Computed values

Crystal  Symmetry  Functional  Remark  V/N [Å^3/atom]  expt.
TaNi3  P21/m  AM05  -  11.8  TaNi3 (Pmmn): volume 12.22 Å³/atom (diffraction)
Zr5Ge3  P6_3/mcm, #193  revPBE  -  20.2  -
NdTe2  P4/nmm, #129  RPBE  -  32.1  volume 29.30 Å³/atom (diffraction)
LuLiF4  I4_1/a, #88  vdW-DF2  -  12.2  -
Au  Fm-3m, #225  BEEF-vdW  -  18.7  volume 16.96 Å³/atom (diffraction)
delafossite CrCuO2  -  r²SCAN+D4  -  10.7  volume 10.91 Å³/atom (diffraction)
La3Te4  I-43d  r²SCAN+D3  -  32.1  volume 31.88 Å³/atom (diffraction)
rock salt NaF  Fm-3m, #225  vdW-DF3-opt2  -  12.4  volume 12.49 Å³/atom (341 K, diffraction)
CuMg2  Fddd, #70  OFR2  -  17.4  volume 18.22 Å³/atom (diffraction)
C15 V2Hf  -  MS2  -  16.0  volume 16.87 Å³/atom (diffraction)
Au2Sc  I4/mmm, #139  r2SCAN  -  18.3  -
Cu2SnS3  Cc  PBE  -  20.6  volume 20.11 Å³/atom (diffraction)
SnAu2K2S4  P-1, #2  r²SCANh  -  27.6  volume 26.85 Å³/atom (diffraction)
alpha-Sn  -  vdW-DF3-opt2  -  35.9  volume 34.19 Å³/atom (diffraction)
fluorite-type PrH2  -  MS2  -  14.0  volume 13.80 Å³/atom (diffraction)
Sn2Hg3K2S8  Aea2, #41  SCAN  -  28.1  volume 27.20 Å³/atom (293 K, diffraction)
Ta5Ge3  I4/mcm, #140  LDA  -  15.9  -
Cs2W3O12Te  P6_3, #173  RPBE  it relaxed far from the starting structure  18.4  volume 16.03 Å³/atom (296 K, diffraction)
PdMn  Pm-3m, #221  PBE+D3  -  14.1  volume 15.63 Å³/atom (diffraction)
GaTi2  P6_3/mmc, #194  AM05  -  15.6  volume 16.15 Å³/atom (diffraction)
Nd3Ga3Ge2O10S3  P-62c  revPBE  -  16.2  -
Mn2BaAs2  I4/mmm, #139  r²SCAN+D4  -  23.1  -
InBa3S4Cl  I4/mcm, #140  r2SCAN  -  28.8  volume 27.93 Å³/atom (296 K, diffraction)
KYbW2O8  C2/c  vdW-DF3-opt2  -  13.0  -
chalcopyrite SnCdP2  I-42d, #122  RPBE  -  27.0  -
InZr2C MAX phase  -  r²SCAN+rVV10  -  18.2  -
orthorhombic Ba2SiO4  -  RPBE  -  17.1  volume 15.84 Å³/atom (diffraction)
SrSn2Se4  Fdd2  RPBE  it relaxed far from the starting structure  35.0  volume 28.99 Å³/atom (293 K, diffraction)
PbSiO3  P2/c  MACE-MPA-0 (a learned potential that was trained on PBE), at its own relaxed structure and not DFT's  -  15.7  volume 14.79 Å³/atom (diffraction)
GaVNi2  Fm-3m, #225  optB88-vdW  -  12.2  volume 12.23 Å³/atom (diffraction)
Ti2CS  P6_3/mmc, #194  PBE0  -  12.2  volume 12.49 Å³/atom (diffraction)
MnYO3  P6_3cm, #185  HSEsol  -  12.0  volume 12.49 Å³/atom (diffraction)